DFT results

the Heusler Fe₂VSi(211) surface was studied in r²SCAN, where its work function equals 4.12 eV.
Within r²SCAN, the La₂ZnBi₄(112) surface (P-4m2, No. 115) is found to have a work function of 4.04 eV.
Within r²SCAN, the MnFe₂Sn₃(001) surface (Cmmm, No. 65) is found to have a work function of 4.66 eV.
Within r²SCAN, the (110) surface of BaNbS3 (Pm-3m) is found to have a work function of 4.68 eV.
Within r²SCAN, the (001) surface of Ca2Pd2Cd (C2/c) is found to have a work function of 3.05 eV.
Within r²SCAN, the Fe₁₃Ge₂(310) surface (C2/m, No. 12) is found to have a work function of 3.98 eV.
the MnP-type IrSi(011) surface (Pnma, No. 62) was studied in r²SCAN, where its work function equals 4.82 eV. Experimentally, IrSi (Pnma) has a work function of 5.08 eV (photoemission in UHV).
The (012) surface of NbCuGe (Pnma) was studied in r²SCAN, where its work function equals 4.33 eV.
Within r²SCAN, the (11-20) surface of PrAgAl2 (R-3m) is found to have a work function of 4.06 eV.
Within r²SCAN, the β-ThSi₂(21-30) surface is found to have a work function of 3.89 eV.
Within r²SCAN, the (116) surface of MoSi2-type Hf2Cu (I4/mmm) is found to have a work function of 3.47 eV.
the Fe₆CoSi(312) surface (P4/mmm, No. 123) was studied in r²SCAN, where its work function equals 4.11 eV.
Within r²SCAN, the (11-20) surface of Ca3CrS5 (P63/mcm) is found to have a work function of 3.68 eV.
the Sr₂Pt₄In₃(150) surface (Cmce, No. 64) was studied in r²SCAN, where its work function equals 3.42 eV.
the Pd₅AlSb(113) surface (P4/mmm, No. 123) was studied in r²SCAN, where its work function equals 4.74 eV.
Within r²SCAN, the HfZr₇(031) surface (Immm, No. 71) is found to have a work function of 3.79 eV.
the Ti₃Al₂O(520) surface (P4₁32, No. 213) was studied in r²SCAN, where its work function equals 3.87 eV.
the HfTi₂N(100) surface (Cmmm, No. 65) was studied in r²SCAN, where its work function equals 4.25 eV.
the Sc₂InO(061) surface (Cmcm, No. 63) was studied in r²SCAN, where its work function equals 3.33 eV.
Within r²SCAN, the Mg₄In₃(017) surface (Immm, No. 71) is found to have a work function of 3.81 eV.
the CaGdSb(001) surface (I4/mmm, No. 139) was studied in r²SCAN, where its work function equals 2.19 eV.
the CrAl₇(201) surface (Cmmm, No. 65) was studied in r²SCAN, where its work function equals 4.23 eV.
the Ti₂NbZn(110) surface (Fm-3m, No. 225) was studied in r2SCAN+rVV10, where its work function equals 4.32 eV.
the HgIn₂Te₂(012) surface (P2₁/m, No. 11) was studied in r2SCAN+rVV10, where its work function equals 4.51 eV.
the ScMn₂Ga₅(101) surface (I4/mmm, No. 139) was studied in r²SCAN, where its work function equals 4.42 eV.
The (40-3) surface of Fe8Co3 (C2/m) was studied in r²SCAN, where its work function equals 4.92 eV.
the LaAg₂Zn₃(11-20) surface (P6/mmm, No. 191) was studied in r²SCAN, where its work function equals 3.68 eV.
The (100) surface of ZrAs (Fm-3m) was studied in r²SCAN, where its work function equals 3.75 eV.
The (210) surface of Co2Ge (Pnma) was studied in r²SCAN, where its work function equals 4.72 eV.
the Ti₂W₂C₃(101) surface (C2/m, No. 12) was studied in r²SCAN, where its work function equals 4.13 eV.
Within r²SCAN, the MnNi₆Ge(201) surface (P4/mmm, No. 123) is found to have a work function of 4.74 eV.
Within r²SCAN, the CaCuIn₂(170) surface (Cmcm, No. 63) is found to have a work function of 3.28 eV.